Task: estimate the DFT-PBEsol result for CaSnPbCl₆ [P312] ((0001)-plane biaxial strain: +2.4%, cell clamped out of plane).
Answer: harmonic average of the effective mass of holes over crystal directions 0.925 m₀, E_strain 6.072 meV atom⁻¹ and mean biaxial stress (tension positive) 1.635 GPa

Task: estimate the DFT-PBE result for wurtzite AlSb.
Answer: harmonic average of the effective mass of holes over crystal directions 0.198 m₀, VRH shear modulus G 28.48 GPa, modulus of elasticity (Hill average) 71.69 GPa, single-crystal elastic constant C11 91.44 GPa and single-crystal elastic constant C12 32.82 GPa
As measured, AlSb (F-43m) has a hole mass of 0.4 m_e (mean value) and a shear modulus of 31.9 GPa. As measured, AlSb (zincblende, F-43m) has a Young's modulus of 79.4 GPa (isotropic polycrystal average).